## elpasolite Cs₂LiLaCl₆, +2.25% shear strain between [001] and [110]
HSE06 hybrid DFT results
theoretical Eg^dir: 6.311 eV

## BiVC₂ (R3m)
r2SCAN+rVV10 results
ΔEf: 0.84 eV atom⁻¹

## In₃GaP₂As₂ (Pmm2)
LAK results
theoretical band gap: 0.80 eV

## Au₂P₃ (C2/m), +1.6% uniaxial strain along [010]
GGA-PBE results
theoretical band gap: 0.00 eV

## MgO, +3% biaxial strain in the (111) plane
PET-OMat-S+D3(BJ) (machine-learned potential) results
volume per atom: 9.8 A^3/atom
experiment: unstrained MgO (Fm-3m): volume = 9.28 Å³/atom (77 K, diffraction)

## NiS (Fm-3m)
BLYP results
theoretical band gap: 0.00 eV
experiment: NiS (hexagonal NiAs-type, low-temperature phase, P63/mmc): band gap = 0.15 eV (single crystal, optical reflectivity)

## NbPI (P-6m2), +1.5% biaxial strain in the (0001) plane
DFT-LDA results
near-Fermi-level density of states (DOS, window half-width ≈ 0.2 eV): 1.097 states/eV per atom

## Zr2TiVSi4 (Pmm2), at 12 GPa
LAK results
near-Fermi-level density of states (DOS, window half-width ≈ 0.2 eV): 0.425 states/eV per atom

## Hf2Se3S, sheet, -1.6% uniaxial strain along a shortest lattice vector
GGA-PBEsol results
directional harmonic mean hole mass ⟨1/mh*⟩⁻¹: 0.164 m_0
energy difference ΔE with respect to the unstrained lattice: 2.748 meV/atom
uniaxial stress (tension positive): -1.246 N/m

## AlGaAsP (Pmm2), +2.4% biaxial strain in the (010) plane
HSE06@PBE results
theoretical Eg^dir: 1.971 eV

## NiCu₄Zn₅ (P4/mmm), +0.8% biaxial strain in the (001) plane
GGA-PBE results
remark: doubtful
energy difference ΔE with respect to the unstrained lattice: 0.357 meV/atom

## TaNbCN (P6₃mc), -1.6% biaxial strain in the (0001) plane
PET-OMat-S (machine-learned potential) results
volume per atom: 11.1 A^3/atom

## Ca₂Mg₂Fe₉O₁₇ (P1)
r2SCAN meta-GGA results
maximum local spin moment: 4.070 Bohr magnetons

## HgTe (P3₂21)
BLYP+D3(BJ) results
volume per atom: 28.7 A^3/atom
experiment: HgTe (F-43m): volume = 33.85 Å³/atom (diffraction)

## CoNi₃Al₄ (R3)
GGA-PBEsol results
crystallographic density Dx: 5.963 g cm⁻³
average nearest-neighbor distance: 2.384 Å
a: 6.466 Å
unit-cell edge length c: 7.911 Å
mean bond length between the Al site and its 13 nearest neighbours: 2.624 Å

## Sn3CdO4, sheet
GGA-PBEsol results
average nearest-neighbor distance: 2.161 Å
thickness t measured between outermost atomic centres: 2.279 Å
a: 4.186 Å
cell length b: 7.186 Å
mean bond length between the Cd site and its 4 nearest neighbours: 2.180 Å

## Nb₃MoSe₈ (Pmm2), -3% biaxial strain in the (010) plane
rev-vdW-DF2 results
remark: doubtful
energy difference ΔE with respect to the unstrained lattice: 21.41 meV/atom

## SrCaTi₂O₆ (P4/mmm), on the lattice of SrCaHf2O6
GGA-PBEsol results
remark: doubtful
directional harmonic mean hole mass ⟨1/mh*⟩⁻¹: 1.241 m_0

## ZnSnO2 (Pmm2), at 2 GPa
PBE0@PBE results
theoretical band gap: 2.59 eV

## WSi3O8 (Cmmm)
GGA-PBEsol results
ΔEf: -2.39 eV atom⁻¹

## Hf₃V₃Al₆C₁₀ (P-3m1)
SevenNet-l3i5 (machine-learned potential) results
bulk modulus B0: 199 GPa

## CdZnSSe (P3m1), -2.25% biaxial strain in the (0001) plane
DFT-LDA results
theoretical band gap: 0.45 eV
experiment: Cd0.5Zn0.5S0.5Se0.5 (wurtzite, P63mc): band gap = 2.45 eV (film, 300 K, optical transmission)

## GeSe (P63mc)
r2SCAN+rVV10 results
remark: doubtful: it includes the strain energy of another functional's geometry
energy relative to the Pnma phase: 196.8 meV/atom

## Al₅B₂P₇ (Imm2)
PET-OMat-S+D3(BJ) (machine-learned potential) results
bulk modulus B0: 102 GPa